First-principles data

[r2SCAN meta-GGA] LiBeSbO4 (space group Imma): volume = 9.3 Å³/atom
[HSEsol] Cu2Mg2Se2S (space group R-3m): volume = 17.4 Å³/atom
[r2SCAN+U] Mn2FeO3 (space group C2/c): volume = 10.7 Å³/atom
[r2SCAN+rVV10] CaLu2Te4 (space group P2/c): volume = 32.4 Å³/atom
[DFT (PBE)] Ca2MnAsCl3 (space group P4/mmm): volume = 25.7 Å³/atom
[r2SCAN+U] CoHfF6 (space group P2_1/c): volume = 15.2 Å³/atom
[r2SCAN+rVV10] CsSbO2 (space group C2/c): volume = 23.1 Å³/atom
[r2SCAN meta-GGA] CsFeNiSb2 (space group Pmma): volume = 28.4 Å³/atom
[r2SCAN meta-GGA] Na2GdO2(O2) (space group Pmmm): volume = 14.4 Å³/atom
[r2SCAN meta-GGA] LiZn3BO5 (space group C222_1): volume = 9.9 Å³/atom
[r2SCAN meta-GGA] Ti2FeCo (space group Fm-3m): volume = 13.2 Å³/atom
[r2SCAN meta-GGA] La13Sm3Mg4Cu4 (space group R3m): volume = 30.9 Å³/atom
[HSE06 hybrid DFT] Li2ZnSiSe4 (space group I-4): volume = 23.0 Å³/atom
[r2SCAN+rVV10] CsLiF2 (space group I-42d): volume = 16.9 Å³/atom; vs expt.: CsLiF2 (C2/c): volume = 17.88 Å³/atom (diffraction)
[DFT (PBE)] OsGaAl2 (space group P4_2/mnm): volume = 18.1 Å³/atom
[r2SCAN meta-GGA] WReSiN3 (space group P-3m1): volume = 10.7 Å³/atom